DFT results

When Li2TlAsI6 (R-3, no. 148) (under uniaxial strain of +2% in the [0001] direction, other dimensions fixed) is calculated with r2SCAN (remark: without LO-TO splitting), the highest zone-center phonon frequency is 235 cm-1.
We ran LDA on Mg2CdO3 (P-3m1, no. 164) (under an applied pressure of 2 GPa) and found that its calculated band gap is 2.3 eV.
When Ca2ThS4 (Cmmm, no. 65) (-3% axial strain in the [001] direction) is calculated with PBE0+SOC, the calculated smallest direct gap is 4.117 eV.
When Rb2NbMnF6 (Fm-3m, no. 225) is calculated with HSE06, the calculated band gap is 2.0 eV.
When RuCo2NiSi8 (P4/mmm, no. 123) is calculated with GFN1-xTB (tight binding) (remark: doubtful: it relaxed to a cell whose proportions differ from the given one's by over 8%), the shear modulus (Hill average) is 29.20 GPa, the Young's modulus (Hill average) is 81.59 GPa, the elastic constant C11 is 187.5 GPa, the elastic constant C12 is 114.0 GPa, the elastic constant C13 is 127.8 GPa and the elastic constant C33 is 126.3 GPa.
We ran r2SCAN on CrTiCN (R3m, no. 160) (under an applied pressure of 7.5 GPa) and found that its volume is 9 Å³/atom.
When ScAlN2 (Pmmn, no. 59) is calculated with PET-OMat-S (machine-learned potential), the volume is 10 Å³/atom.
When sphalerite ZnTe (under an applied pressure of 2 GPa) is calculated with Stillinger-Weber (force field), the volume is 27 Å³/atom. In the lab, ZnTe (F-43m) at ambient pressure shows a volume of 28.22 Å³/atom (diffraction).
When TiCuSiP (P4/nmm, no. 129) is calculated with PET-OMAD-S (machine-learned potential) (remark: without LO-TO splitting), the highest zone-center phonon frequency is 399 cm-1.
We ran CHGNet 0.3.0 (machine-learned potential) on Heusler ScPd2Sn (Fm-3m) and found that its volume is 18 Å³/atom. In experiments on it, the volume is 17.19 Å³/atom (diffraction).
When ZnCuP2O7 (P1) is calculated with PBEsol, the hole mass (harmonic mean over directions) is 1.308 m_e, the shear modulus (Hill average) is 43.76 GPa, the Young's modulus (Hill average) is 113.6 GPa, the largest spin moment on one atom is 0.654 μB, the Poisson's ratio (Hill average) is 0.298 and the longitudinal speed of sound in a polycrystal is 6.061 km/s.
We ran MACE-MPA-0 (machine-learned potential) on Cu2TlGaS4 (I-4, no. 82) and found that its shear modulus (Hill average) is 23.55 GPa, its Young's modulus (Hill average) is 62.71 GPa, its elastic constant C11 is 79.99 GPa, its elastic constant C12 is 50.40 GPa, its elastic constant C13 is 53.59 GPa and its elastic constant C33 is 83.06 GPa.
We ran r2SCAN on In4GaP4As (I-4m2) (at 1 GPa) and found that its lowest optical phonon at the zone centre (negative if imaginary) is 48.48 cm⁻¹.
When Ba2Fe2Rh2As3P (C2, no. 5) is calculated with r2SCAN, the calculated band gap is 0.0 eV.
When NaBiF4 (P4/mmm, no. 123) is calculated with PBEsol, the bulk modulus is 63 GPa.
When InGa2AlSb4 (P3m1, no. 156) is calculated with HSE06, the density is 5.227 g/cm³, the mean distance to the nearest neighbour is 2.685 Å, the lattice constant a is 4.403 Å, the lattice constant c is 14.54 Å and the mean distance from the Sb site to its 4 nearest neighbours is 2.707 Å.